Cs1 S2 Yb1 in P6₃/mmc, No. 194 by DFT-HSE06 → computed lowest direct bandgap 2.40 eV
F2 Nb1 S2 in P1̄, No. 2 by DFT-HSE06 → computed lowest direct bandgap 2.71 eV, bandgap calculated with spin–orbit coupling (SOC) 2.63 eV
Cr1 Ga1 Te3 in P2₁/m, No. 11 by DFT-HSE06 → computed lowest direct bandgap 0.53 eV
In2 Se4 Te1 in I4/m, No. 87 by GW (G₀W₀@r2SCAN) → computed lowest direct bandgap 2.47 eV, Z(VBM) 0.76, quasiparticle renormalization factor Z at the CBM 0.79, bandgap calculated with spin–orbit coupling (SOC) 2.26 eV, computed minimum direct band gap with spin-orbit coupling 2.43 eV
Nb1 O4 Sc1 in C2/c, No. 15 by DFT-HSE06 → computed lowest direct bandgap 5.06 eV, bandgap calculated with spin–orbit coupling (SOC) 4.92 eV; vs measured: Nb1 O4 Sc1 (monoclinic wolframite-type, P2/c): band gap = 4.8 eV (powder, UV-vis diffuse reflectance)
C₂₀H₁₈F₈I₂N₄O₂ in P1̄, No. 2 by DFT-HSE06 → computed lowest direct bandgap 4.75 eV, bandgap calculated with spin–orbit coupling (SOC) 4.72 eV, computed minimum direct band gap with spin-orbit coupling 4.74 eV
C₄H₁₀BrNO in P2₁/c, No. 14 by DFT-HSE06 → computed lowest direct bandgap 6.19 eV, bandgap calculated with spin–orbit coupling (SOC) 6.12 eV
C₇H₅CuN₆S in P2₁/c, No. 14 by DFT-HSE06 → computed lowest direct bandgap 1.73 eV, bandgap calculated with spin–orbit coupling (SOC) 1.67 eV
Ge1 Rh1 Se1 in P2₁, No. 4 by DFT-HSE06 → computed lowest direct bandgap 0.97 eV, bandgap calculated with spin–orbit coupling (SOC) 0.67 eV
Cr1 S6 V2 in P2/c, No. 13 by DFT-HSE06 → computed lowest direct bandgap 0.76 eV
Cd2 F9 Sn1 Tl3 in P3̄m1, No. 164 by DFT-r2SCAN → computed lowest direct bandgap 2.41 eV, bandgap calculated with spin–orbit coupling (SOC) 2.21 eV
Mg1 Na2 Se2 in Ibam, No. 72 by DFT-HSE06 → computed lowest direct bandgap 3.15 eV, bandgap calculated with spin–orbit coupling (SOC) 3.09 eV
Cu2 Pa1 Rb2 Se4 in C2/m, No. 12 by r2SCAN+rVV10 → computed lowest direct bandgap 0.62 eV, bandgap calculated with spin–orbit coupling (SOC) 0.45 eV
Ag1 K1 Te3 Ti1 in P2₁/m, No. 11 by DFT-HSE06 → computed lowest direct bandgap 0.52 eV, bandgap calculated with spin–orbit coupling (SOC) 0.33 eV, computed minimum direct band gap with spin-orbit coupling 0.42 eV
Ag1 As1 Ca2 O6 in Cmc2₁, No. 36 by DFT-HSE06 → computed lowest direct bandgap 2.96 eV, bandgap calculated with spin–orbit coupling (SOC) 2.77 eV
Ag1 Cl2 Cs2 F2 in Cmce, No. 64 by r2SCAN+rVV10 → computed lowest direct bandgap 1.75 eV